First-principles data

vdW-DF-cx gives CsPdO6Br (P312) (biaxially strained by +0.75% in the (11-20) plane) a theoretical smallest direct gap of 1.122 eV.

PBEsol predicts that Ga2Al4P3Sb3 (P-4m2) has a volume of 24.4 Å³/atom.

HISS predicts that NbS2 (P4_2/mnm) has a volume of 20.0 Å³/atom.

HSE06 predicts that Ru2PtNiAl4 (P4mm) (remark: without LO-TO splitting) has a top optical phonon of 408 cm-1.

PBEsol gives RuNiPtTi (F-43m) a density of states within about 0.2 eV of the Fermi level of 1.445 states/eV per atom, a mean Fermi velocity of 1.783 10⁵ m/s, a spin polarisation near the Fermi level of -0.13 % and a largest spin moment on one atom of 0.558 μB.

LAK predicts that NaLi2MoO4 (P-42c) has a hole mass (harmonic mean over directions) of 2.545 m_e and a largest spin moment on one atom of 0.728 μB.

HSE06 gives CuAlF4 (P-43m) (at 4 GPa) a theoretical smallest direct gap of 2.918 eV.

HSE06 predicts that RbYIn2Br6 (R3) has an energy of formation of -1.58 eV/atom.

In experiments on unstrained P (black phosphorus, Cmce), the band gap is 0.3 eV (bulk). HSE06+D3 gives P (R-3m) (-1.2% uniaxial strain along [0001]) a theoretical band gap of 3.68 eV.

PET-OMat-S (machine-learned potential) predicts that Fe3Co4Ni5 (Pmm2) (biaxially strained by +0.5% in the (001) plane) has a volume of 11.0 Å³/atom.

r2SCAN predicts that RuPtCu2Al2 (Fmm2) has an energy of formation of -0.12 eV/atom.

PBEsol gives TaNbB3 (Amm2) ([010] axis strained uniaxially by +1.5%) a density of states within about 0.2 eV of the Fermi level of 0.264 states/eV per atom, an energy relative to the unstrained cell of 2.571 meV/atom and a uniaxial stress, positive in tension of 6.008 GPa.

r2SCAN gives ScCoZn (Imma) (+1% biaxial strain in the (100) plane) a lattice constant a of 4.962 Å, a lattice constant b of 5.220 Å, a lattice constant c of 6.837 Å, a density of 6.349 g/cm³, a mean distance to the nearest neighbour of 2.592 Å and a shortest distance from Co to its first shell of neighbours of 2.483 Å.

MACE-MPA-0 (machine-learned potential) predicts that VTiAs2 (Pmc21) (on the lattice of VCrAs2) has a bulk modulus of 200 GPa.

HSE06+D3 gives C14H8O2 (P2_1/c) a theoretical band gap of 3.36 eV.

Experimentally, Ba2BiTaO6 (R-3) has a band gap of 3.2 eV (film, 40 nm, optical absorption). HSE06 gives Ba2BiTaO6 (C2/m) a theoretical band gap of 3.44 eV.